silver tetrafluoroaurate [#140] | an optimally tuned hybrid (PBE-based) | tuned short-range exact-exchange admixture: 47.9 % | spatial spread of the Wannier orbital on which the hybrid functional is tuned: 0.68 Å²
Li-Ni-Ga compound LiNi2Ga [#139] | PBE | average volume per atom: 11.6 Å3/atom
rutile-type ruthenium oxide | r²SCAN | average volume per atom: 10.5 Å3/atom [lab value: volume 10.46 Å³/atom (diffraction)]
AlSeCl [#58] | r2SCAN+rVV10 | average volume per atom: 25.5 Å3/atom
Li-Ca-Mg-Bi compound Li5CaMgBi3 [#8] | HSE06 | calculated min. direct gap: 1.21 eV | theoretical density: 4.89 g/cm^3
sodium manganese trifluoride [#1] | HSE06 | calculated energy band gap: 4.53 eV
potassium aluminum tetrafluoride [#123] | r²SCAN | r2SCAN-calculated ε_inf: 1.91
LuZr2B2 [P63/mmc] | r²SCAN | average volume per atom: 16.5 Å3/atom
sodium calcium manganese fluoride NaCaMnF6 [#4] | r2SCAN+U+rVV10 | formation energy per atom: -3.31 eV atom⁻¹
Rb2CoO3 [C2/m] | r2SCAN+rVV10 | theoretical density: 4.05 g/cm^3 | E_coh: 4.02 eV atom⁻¹
niobium osmium boride Nb4Os2B3 [#51] | r²SCAN | theoretical density: 11.34 g/cm^3 | energy above the convex hull of competing phases: 101 meV/atom | E_coh: 7.26 eV atom⁻¹ | electronic density of states at the Fermi level N(EF): 0.32 per eV per atom
aluminium oxyfluoride [#59], compare: mixture | LDA | LDA equilibrium volume: 9.56 Å3/atom | formation energy in the local density approximation: -3.535 eV atom⁻¹
spinel CdIn2O4 [Fd-3m] | r2SCAN+U | theoretical density: 6.93 g/cm^3 | energy above the convex hull of competing phases: -17 meV/atom [lab value: density 6.92 g/cm³ (spinel, powder)]
beryllium cobalt oxide BeCoO2 [#33] | r2SCAN+U | theoretical density: 4.58 g/cm^3 | energy above the convex hull of competing phases: 28 meV/atom
iron vanadium iodide FeVI [#164] | r2SCAN+rVV10 | formation energy per atom: -0.14 eV atom⁻¹
CsH2AsO4 [P21] | HSE06 | calculated min. direct gap: 6.09 eV